Simulation summary

| formula | symmetry | system | method | result | measured |
|---|---|---|---|---|---|
| LiPt | P-6m2, hexagonal | - | DFT-PBE | unit-cell edge length a 2.754 Å; lattice parameter c 4.239 Å; mass per unit volume 12.05 g/cm3; average distance from each atom to its closest neighbor 2.649 Å; minimum atomic pair distance r_min 2.649 Å | a = 2.728, c = 4.226 Å (diffraction) |
| Ti2SiGe | Pmmm, orthorhombic | - | DFT-PBE | unit-cell edge length a 3.673 Å; lattice parameter b 3.789 Å; lattice parameter c 4.440 Å | - |
| tetragonal palladium sulfide | - | Pd-site Au (site 3 of 3), 12.5% Au doping | DFT-PBE | unit-cell edge length a 6.551 Å; lattice parameter c 6.680 Å; average of the 4 shortest interatomic distances from the doping site 2.397 Å; relative change in mean atomic volume 1.524 % | - |
| Ga4AsSb3 | R3m, rhombohedral | Ga-site Si (site 3 of 4), 6.25% Si doping | DFT-PBE | unit-cell edge length a 4.329 Å; lattice parameter c 42.23 Å; average of the 4 shortest interatomic distances from the doping site 2.655 Å; relative change in mean atomic volume 0.412 % | - |
| VTiSi2 | Cmmm, orthorhombic | vanadium-site Mn, on 1 of 8 sublattice sites | DFT-r2SCAN | unit-cell edge length a 3.489 Å; lattice parameter b 4.197 Å; lattice parameter c 7.412 Å; average of the 12 shortest interatomic distances from the doping site 2.652 Å; relative change in mean atomic volume -0.223 % | - |
| Mg3AsSb | Pm, monoclinic | Mg-site Na (10-fold site), on 1 of 18 sublattice sites | DFT-PBE | unit-cell edge length a 4.338 Å; lattice parameter b 4.695 Å; lattice parameter c 6.634 Å; average of the 10 shortest interatomic distances from the doping site 3.073 Å; relative change in mean atomic volume 0.198 % | - |
| WC-type molybdenum mononitride | P-6m2, hexagonal | - | DFT-PBE | unit-cell edge length a 2.873 Å; lattice parameter c 2.852 Å; mass per unit volume 8.954 g/cm3; average distance from each atom to its closest neighbor 2.188 Å; minimum atomic pair distance r_min 2.188 Å | a = 2.86, c = 2.804 Å (WC type); MoN (hexagonal): density 9.18 g/cm³ (theoretical (full) density) |
| Pt2Ni | P-3m1 | - | DFT-PBEsol | unit-cell edge length a 2.709 Å; lattice parameter c 6.465 Å; mass per unit volume 18.14 g/cm3; average distance from each atom to its closest neighbor 2.578 Å; minimum atomic pair distance r_min 2.578 Å | - |
| InGaO3 | R-3, rhombohedral | - | DFT-PBEsol | unit-cell edge length a 5.233 Å; lattice parameter c 14.07 Å; mass per unit volume 6.943 g/cm3; average distance from each atom to its closest neighbor 1.986 Å; minimum atomic pair distance r_min 1.958 Å | - |
| rhombohedral sodium niobate | R3c, rhombohedral | - | DFT-PBEsol | unit-cell edge length a 5.496 Å; lattice parameter c 13.71 Å; mass per unit volume 4.551 g/cm3; average distance from each atom to its closest neighbor 1.999 Å; minimum atomic pair distance r_min 1.894 Å | a = 5.481, c = 13.685 Å (12 K, neutron powder diffraction); NaNbO3 (orthorhombic, Pbcm): density 4.55 g/cm³ |
| W2GeSi3 | Cmmm | - | DFT-PBEsol | unit-cell edge length a 6.462 Å; lattice parameter b 15.81 Å; lattice parameter c 3.228 Å | - |
| TiO2 (titanium dioxide) | P42/nmc, tetragonal | - | DFT-PBEsol | unit-cell edge length a 3.368 Å; lattice parameter c 5.117 Å; mass per unit volume 4.569 g/cm3; average distance from each atom to its closest neighbor 1.893 Å; mean Ti–neighbor distance (4 nearest neighbors) 1.893 Å | TiO2 (phase not stated): density 4.26 g/cm³ |